formula & symmetry & case & measured & method & remark & result \\
\hline
AuAgS & Cmcm & +1.5% biaxial strain in the (001) plane, other dimensions held & - & PBEsol & - & average electron effective mass 0.11 m₀ \\
ordered SrHf$_{0.5}$Ti$_{0.5}$O$_{3}$ & P4/mmm & - & - & PBEsol & doubtful & hole effective mass (harmonic mean over directions) 1.205 m₀ \\
epsilon-InSe & - & +2% biaxial strain in the (0001) plane & - & PBE+D3(BJ) & - & strain along the (0001) plane normal -1.692 % \\
ordered CdSe$_{0.5}$Te$_{0.5}$ & P$\bar{6}$m2 & - & - & r2SCAN & - & N(E) within ~0.2 eV of E$_{F}$ 0.087 states/eV per atom \\
SnHfW$_{2}$Te$_{8}$ & C2/m & - & - & LDA & - & N(E) within ~0.4 eV of E$_{F}$ 0.511 states/eV per atom \\
face-centered cubic Au & - & at 6 GPa & - & revPBE & - & N(E) within ~0.2 eV of E$_{F}$ 0.275 states/eV per atom; mean Fermi velocity ⟨v$_{F}$⟩ 13.67 10⁵ m/s \\
ZnSiN2 & P-6m2 & - & - & LDA & - & volume per atom 11.2 Å3/atom \\
2H-SiC & P6$_{3}$mc & - & SiC (phase not stated): electron mass = 0.6 m_e & WC & - & average electron effective mass 0.35 m₀ \\
Ni$_{4}$N & P$\bar{4}$3m & - & - & WC & doubtful: it includes the strain energy of another functional's geometry & heat of formation 0.14 eV/atom \\
Cu$_{3}$AgO$_{2}$ & Cmce & +2% biaxial strain in the (001) plane, other dimensions held & - & PET-OMAD-S (machine-learned potential) & - & E$_{strained}$ − E$_{unstrained}$ 6.273 meV atom⁻¹; mean in-plane stress (negative in compression) 3.398 GPa \\
Ru$_{5}$Nb$_{2}$Ta$_{2}$Ti & P4/mmm & at 5 GPa & - & PBE & - & N(E) within ~0.2 eV of E$_{F}$ 0.910 states/eV per atom \\
ordered ZnSe$_{0.5}$Te$_{0.5}$ & P3m1 & - & - & Stillinger-Weber (force field) & - & Hill-averaged shear modulus G$_{H}$ 32.75 GPa; aggregate Young's modulus Y (VRH) 86.23 GPa; elastic tensor component C$_{11}$ 132.6 GPa; elastic tensor component C$_{12}$ 63.38 GPa; elastic tensor component C$_{13}$ 49.18 GPa; elastic tensor component C$_{33}$ 118.8 GPa \\
CuPd2AuSn2 & P-3m1 & at 10 GPa & - & r2SCAN & - & volume per atom 16.0 Å3/atom \\
Nb$_{2}$CN & Imma & - & - & PBE & - & density 7.956 g/cm3; nearest-neighbor distance averaged over all atoms 2.195 angstrom; a 4.430 angstrom; unit-cell edge length b 4.448 angstrom; c-axis length 17.95 angstrom \\
NiFe & P4/mmm & on the lattice of FePd & unstrained NiFe (alloy, Fm-3m): saturation moment per atom = 1.64 μB (magnetic induction) & PBEsol & - & net magnetic moment μ 1.74 μB per atom \\
ordered AlP$_{0.5}$As$_{0.25}$Sb$_{0.25}$ & P$\bar{4}$2m & - & - & rSCAN & - & computed band-gap energy 0.88 eV \\